Calculated properties

## orthorhombic NiGe (Pnma)
r2SCAN results
N(E) within ~0.2 eV of E_F: 0.270 states/eV per atom

## Ni3Cu5 (P4mm), -1% uniaxial strain along [110]
EAM (force field) results
average volume per atom: 11.6 Å³ per atom

## HfZrTi2Te8 (P2/m), -1.5% uniaxial strain along [100]
GAM results
N(E) within ~0.4 eV of E_F: 0.461 states/eV per atom

## orthorhombic Pd6AlBi (Amm2)
PET-OMat-S (machine-learned potential) results
remark: without LO-TO splitting
highest Γ-point phonon frequency: 218 cm-1

## UIr2Si2 (P4/nmm)
PBEsol results
remark: not the ground state
average volume per atom: 16.2 Å³ per atom
measured: volume 16.25 Å³/atom (diffraction)

## trigonal TeSbCl (P3m1)
PBEsol+D3 results
remark: doubtful: it relaxed to a cell whose proportions differ from the given one's by over 8%
average volume per atom: 28.9 Å³ per atom

## rhombohedral Ti3Nb3Au2 (R32)
PET-OMat-S (machine-learned potential) results
heat of formation: -0.25 eV atom⁻¹

## MnAg2 (C2/m), +1% biaxial strain in the (010) plane
PBEsol results
N(E) within ~0.2 eV of E_F: 0.575 states/eV per atom
maximum atom-resolved spin moment: 3.780 μB
ΔE vs. the undeformed cell: 0.752 meV/atom
half-trace of the in-plane stress tensor (compression negative): 0.695 GPa

## trigonal InYAl2N4 (P3m1)
PBEsol results
lowest zone-center optical phonon frequency (negative if imaginary): 52.33 cm-1
mean clamped-ion dielectric constant: 6.373
isotropically averaged refractive index n(λ → ∞): 2.524

## tetragonal ZnMnPd6 (P4/mmm)
MACE-MPA-0 (machine-learned potential) results
elastic stiffness coefficient c44: 75.45 GPa
Poisson's ratio ν_H in the Hill approximation: 0.342
aggregate compressional wave velocity V_P: 4.432 km s⁻¹
isotropic aggregate V_S: 2.174 km s⁻¹
Debye characteristic temperature from elastic data: 293.1 K

## monoclinic Ni2Ag2Cu3Al3 (Cm), at 6 GPa
r2SCAN results
unit-cell parameter a: 12.34 Å
unit-cell edge length b: 3.849 Å
c-axis lattice parameter: 5.970 Å
density: 7.578 g cm⁻³
average nearest-neighbor distance: 2.400 Å
minimum first-shell coordination distance d_min of Cu: 2.308 Å

## orthorhombic Ba3Ga2Ge2 (Immm), +2.4% biaxial strain in the (001) plane
MACE-MPA-0 (machine-learned potential) results
average volume per atom: 32.3 Å³ per atom

## Zn2SSe (Pmn21)
PBEsol results
heat of formation: -0.73 eV atom⁻¹

## triclinic C4H15B11Br6Sn (P-1)
rVV10 results
average volume per atom: 13.3 Å³ per atom

## cubic La2AgHg (Fm-3m)
SG4 results
remark: doubtful
N(E) within ~0.2 eV of E_F: 1.163 states/eV per atom

## PbMn2Cl6 (P-31m), -2% uniaxial strain along [0001]
PET-OMat-S (machine-learned potential) results
average volume per atom: 26.1 Å³ per atom

## rock-salt TaC (Fm-3m), +1.6% biaxial strain in the (001) plane
r2SCAN results
lowest zone-center optical phonon frequency (negative if imaginary): 481.1 cm-1

## monoclinic SnTiSe3Te (Cm)
rev-vdW-DF2 results
N(E) within ~0.2 eV of E_F: 0.268 states/eV per atom

## trigonal Cd3Hg2ZnTe6 (P3m1)
Stillinger-Weber (force field) results
elastic stiffness coefficient c44: 15.48 GPa
Poisson's ratio ν_H in the Hill approximation: 0.322
aggregate compressional wave velocity V_P: 3.222 km s⁻¹
isotropic aggregate V_S: 1.651 km s⁻¹
Debye characteristic temperature from elastic data: 171.9 K

## cubic Cr (chromium) (Im-3m), +0.5% biaxial strain in the (001) plane
PBEsol results
N(E) within ~0.2 eV of E_F: 0.699 states/eV per atom
Fermi velocity averaged over the Fermi surface: 5.241 10⁵ m/s
ΔE vs. the undeformed cell: 0.692 meV/atom
half-trace of the in-plane stress tensor (compression negative): 2.851 GPa

## LaCdPS (R-3m)
HSE06 results
theoretical band-gap energy: 1.18 eV

## Mg6FeS6O2 (I4/mmm)
PBEsol+SOC results
net magnetic moment μ: 0.13 μB/atom

## tetragonal SrCoSn2Ge (I4mm)
r²SCAN+rVV10 results
average volume per atom: 22.1 Å³ per atom

## trigonal Ir3RhPt2 (P3m1)
PBEsol results
average volume per atom: 14.4 Å³ per atom

## monoclinic C4OS5 (Pc)
HSE06+D3 results
average volume per atom: 19.5 Å³ per atom
measured: volume 18.66 Å³/atom (294 K, diffraction)

## rhombohedral ordered Zn0.25Cd0.75Te0.25Se0.75 (R3m)
PBEsol results
average volume per atom: 28.1 Å³ per atom

## tetragonal VPd5As (P4/mmm)
r2SCAN results
net magnetic moment μ: 0.30 μB/atom

## rhombohedral Mg2YTaO6 (R3)
HSEsol results
theoretical minimum direct energy gap: 6.028 eV

## trigonal CsScMnI6 (P312), -1.5% biaxial strain in the (0001) plane
HSE06 results
net magnetic moment μ: 0.56 μB/atom

## tetragonal Ca2ScNbO6 (P4/mmm)
MS2 results
remark: doubtful
effective mass of electrons: 0.42 m_e

## cubic TiCoSi (F-43m)
r²SCAN+rVV10 results
theoretical band-gap energy: 0.00 eV

## cubic CaLaAuGa (F-43m)
PBEsol results
density: 7.492 g cm⁻³
average nearest-neighbor distance: 3.177 Å
unit-cell parameter a: 7.338 Å
average nearest-neighbor distance at the 8-coordinate Ga site: 3.177 Å